DFT results

Task: estimate the PET-OMat-S (machine-learned potential) result for AlN (uniaxial strain ε = -0.8% along [0001]).
Answer: elastic strain energy 0.751 meV atom⁻¹ and tension-positive uniaxial stress -2.691 GPa

Q: What does DFT (PBE) give for NaMgAs (P4/nmm)?
A: The mean atomic volume is 23.7 Å³/atom.
As measured, it has a volume of 23.26 Å³/atom (diffraction).

Task: estimate the MACE-MPA-0+D3(BJ) (machine-learned potential) result for AlGaP2Se8 (C2).
Answer: E_f -0.29 eV per atom

Q: What does vdW-DF give for WMoSe4 (P-6m2) (+1.6% (0001) biaxial strain)?
A: The hole conductivity effective mass (directional harmonic mean) is 0.775 mₑ.

Task: estimate the DFT (PBE) result for Pb3GeSn2 (Imm2) (+1.5% (010) biaxial strain).
Answer: calculated band gap 0.00 eV

Task: estimate the GW (G0W0 from PBE) result for InGaN2 (P3m1).
Answer: calculated band gap 0.78 eV
In experiments on In0.5Ga0.5N (alloy, wurtzite, P63mc), the band gap is 1.75 eV (film, 295 K, optical absorption).

Q: What does DFT (LDA) give for CdBe3F8 (C2/m) (remark: doubtful: it includes the strain energy of another functional's geometry)?
A: The E_f is -2.91 eV per atom.

Q: What does DFT (PBEsol) give for MgCdScGa3O8 (R3m)?
A: The average electron effective mass is 0.27 mₑ.

Task: estimate the MACE-MPA-0 (machine-learned potential) result for HfTa2C3 (I4/mmm).
Answer: elastic tensor component C44 206.8 GPa, ν (Hill average) 0.225, longitudinal sound speed in the polycrystalline material 6.872 km s⁻¹, polycrystalline shear wave velocity 4.093 km s⁻¹ and elastic Debye temperature θ_D 596.4 K

Task: estimate the Stillinger-Weber (force field) result for Zn6S4SeTe (P3m1).
Answer: mean atomic volume 22.0 Å³/atom

Q: What does LAK give for Fe2Mo (P63/mmc) (remark: doubtful: it includes the strain energy of another functional's geometry)?
A: The E_f is 0.32 eV per atom.

Q: What does DFT (PBE) give for PbCd3S4 (R3m)?
A: The ρ_calc is 4.928 g/cm3, the avg. NN distance r_NN is 2.604 Å, the a-axis lattice constant is 4.234 Å, the c-axis length is 43.79 Å and the average distance from the S site to its first coordination shell is 2.623 Å.

Q: What does PBE+D3(BJ) give for Pt2Se3Te (P-3m1) (+2% (0001) biaxial strain)?
A: The mean atomic volume is 21.0 Å³/atom.

Q: What does DFT (PBEsol) give for TiO2 (Pnma) (+4.5% (010) biaxial strain)?
A: The mean atomic volume is 17.4 Å³/atom.
Measurements on unstrained TiO2 (P42/mnm) find a volume of 10.40 Å³/atom (diffraction).

Task: estimate the rVV10 result for Ge2Ga2O5 (P-3m1).
Answer: a-axis lattice constant 3.145 Å, c-axis length 12.82 Å, ρ_calc 5.514 g/cm3 and avg. NN distance r_NN 2.157 Å

Q: What does DFT (PBE) give for a 2D sheet of ZrS2?
A: The calculated minimum direct energy gap is 1.689 eV.